Computed values

Q: What does DFT-r2SCAN give for Fe2Ni5Pd [I4/mmm]?
A: The total magnetic moment per atom is 1.29 μB/atom.

Q: What does r2SCAN+rVV10 give for CCo2HfSi [Cmcm]?
A: The N(E) within ~0.4 eV of EF is 0.689 states/eV per atom.

Q: What does rVV10 give for a neutral native Hf interstitial in HfS6VZr [R3] (36-atom cell)?
A: The N(E) within ~0.4 eV of EF is 0.387 states/eV per atom, the spin polarization around the Fermi energy is 90.77 %, the total magnetic moment per cell is 8 μB and the largest local spin magnetic moment μ_spin is 1.661 μB.

Task: estimate the DFT-HSE06 result for BeCd3Se4 [P-43m].
Answer: calculated width of the largest electronic gap close to EF 2.069 eV and calculated energy separation between the highest filled and lowest empty states 2.069 eV

Task: estimate the rVV10 result for a neutral native vanadium interstitial in Mo2Se6V [Cm] (27-atom cell).
Answer: N(E) within ~0.4 eV of EF 0.168 states/eV per atom, spin polarization around the Fermi energy 38.11 %, total magnetic moment per cell 2.029 μB and largest local spin magnetic moment μ_spin 1.864 μB

Q: What does PET-OMat-S (machine-learned potential) give for CuMo2O8Y [P-1]?
A: The volume is 13.2 A^3/atom.
Measurements on CuMo2O8Y (Pbca) find a volume of 14.91 Å³/atom (diffraction).

Q: What does DFT-HSE06 give for a neutral O interstitial in In2Ga5As6Sb [R3m] (42-atom cell)?
A: The calculated width of the largest electronic gap close to EF is 0.445 eV and the calculated energy separation between the highest filled and lowest empty states is 0.445 eV.

Task: estimate the DFT (LDA) result for Ag2K2Se4Ti [C222].
Answer: calculated width of the largest electronic gap close to EF 1.276 eV and calculated energy separation between the highest filled and lowest empty states 1.276 eV

Task: estimate the r2SCAN+rVV10 result for CoMnNiSe3 [P2_1/m] (remark: doubtful).
Answer: enthalpy of formation -0.40 eV/atom

Q: What does DFT-r2SCAN give for Te substituting for As in chalcopyrite ZnSiAs2 [I-42d] (1 in 16)?
A: The unit-cell edge length a is 5.634 angstrom, the lattice parameter c is 11.05 angstrom, the doped-site bond distance d_avg, averaged over the 4 nearest neighbours is 2.642 angstrom and the per-atom volume change ΔV/V0 is 2.049 %.

Q: What does DFT (LDA) give for a BiInRh(1 1 0) slab [F-43m] (16.0 Å film) (remark: doubtful: it includes the strain energy of another functional's geometry)?
A: The surface energy γ is 0.98 J m⁻².

Q: What does r2SCAN+rVV10 give for a neutral Ge vacancy (next to 3 Ge and 1 Si) in Ge3Si [Pmmn] (32-atom cell, Si-rich) (remark: doubtful: it includes the strain energy of another functional's geometry)?
A: The E_form is 3.37 eV.

Task: estimate the DFT-r2SCAN result for a neutral Y vacancy in LaYRh4Si4 [P4/mmm] (40-atom cell, from the pure elements).
Answer: E_form 4.44 eV

Task: estimate the vdW-DF2 result for the (11-20) surface of InAlPSb [P3m1] (4.2 Å film).
Answer: conduction band minimum below the vacuum level 3.59 eV

Q: What does DFT-r2SCAN give for substitutional Ge on the Sb site (next to 4 In and 2 Sb) in Ga3In2Sb5 [F222] (1 in 15)?
A: The N(E) within ~0.4 eV of EF is 0.377 states/eV per atom.

Task: estimate the DFT-PBEsol result for substitutional Sc on the Mo site in C4MoSi2Ta [P3m1] (1 in 4).
Answer: energy of substitution -1.01 eV

Task: estimate the DFT-PBEsol result for Mg4CdHg5S2Se8 [Pm].
Answer: enthalpy of formation -0.65 eV/atom

Q: What does DFT-PBEsol give for a neutral Ru vacancy in MoRuTi2 [P4/mmm] (32-atom cell)?
A: The N(E) within ~0.4 eV of EF is 0.939 states/eV per atom.

Task: estimate the r2SCAN+rVV10 result for substitutional Ta on the Ti site in A15 IrTi3 [Pm-3n] (1 in 24).
Answer: N(E) within ~0.4 eV of EF 1.177 states/eV per atom

Task: estimate the DFT-r2SCAN result for a neutral As vacancy (site 1 of 2) in Al3PAsSb [P3m1] (48-atom cell).
Answer: mean radial displacement of the defect's first coordination shell (positive outward) -0.147 angstrom and largest displacement of a host atom 0.327 angstrom

Task: estimate the r2SCAN+SOC result for Hf substituting for Sc (10-fold site) in Sc3Pd2 [R-3] (1 in 18).
Answer: N(E) within ~0.4 eV of EF 1.009 states/eV per atom

Task: estimate the DFT-HSE06 result for a film with its surfaces parallel to the (111) planes of Al2BIr6 (about 9 Å thick (on the ordered crystal's own axes), with Cd for the outermost Al).
Answer: work function φ 5.18 eV

Task: estimate the DFT-PBEsol result for neutral antisite Pt on the Rh sublattice in La3PtRh2Sn3 [P31m] (27-atom cell, from the pure elements).
Answer: E_form -0.74 eV

Task: estimate the DFT-r2SCAN result for a C2InPTi4(11-20) slab [P-6m2] (4.7 Å film).
Answer: N(E) within ~0.2 eV of EF 0.610 states/eV per atom

Q: What does PET-MAD-S 1.6 (machine-learned potential) give for C2SbSc4Te [P-6m2]?
A: The Hill-averaged shear modulus GH is 69.26 GPa, the aggregate Young's modulus Y (VRH) is 167.3 GPa, the elastic stiffness coefficient c11 is 174.5 GPa, the elastic stiffness coefficient c12 is 56.44 GPa, the elastic stiffness coefficient c13 is 44.17 GPa and the elastic stiffness coefficient c33 is 221.9 GPa.

Task: estimate the HSEsol result for an AuTe4Y5(0 0 1) slab [I4/m] (12.1 Å film) (remark: doubtful).
Answer: N(E) within ~0.2 eV of EF 0.410 states/eV per atom

Task: estimate the TM result for BeCrLa3S7 [P6_3] (remark: not the ground state).
Answer: largest local spin magnetic moment μ_spin 2.839 μB

Q: What does DFT-r2SCAN give for As2CaSrZn [Cmc2_1]?
A: The enthalpy of formation is -1.19 eV/atom.

Task: estimate the HISS result for a Cu4MnSc5(1 1 0) slab [P4/mmm] (6.7 Å film).
Answer: work function φ 3.42 eV

Q: What does SevenNet-l3i5 (machine-learned potential) give for Cd3Cu6Ga2Mg [P3m1]?
A: The enthalpy of formation is -0.11 eV/atom.

Task: estimate the r2SCAN+D3(BJ) result for a 2D form of P2PdS6 [C2] (1 layer).
Answer: ionization energy 6.42 eV

Q: What does DFT-r2SCAN give for an AlCa2GaIr2(0 0 1) slab [C2/c] (4.2 Å film)?
A: The average nearest-neighbor distance is 2.574 angstrom, the slab thickness d between the centres of the outermost atoms is 2.382 angstrom and the closest atom–atom distance is 2.405 angstrom.